Computed values

Na2AgInF6 [Fm-3m] by PBEsol => conduction-band effective mass 0.49 m0
Y2SiO5 [Cmcm] by PBE => cell volume per atom 13.5 A^3/atom; vs experiment: Y2SiO5 (C2/c): volume = 13.32 Å³/atom (diffraction)